First-principles data

r²SCAN predicts that Ca$_{3}$WO$_{6}$ in P2$_{1}$/c, monoclinic (+1.5% biaxial strain in the (100) plane) has a volume of 13.2 Å³/atom. In the lab, unstrained Ca3WO6 (P21/c) shows a volume of 12.91 Å³/atom (diffraction).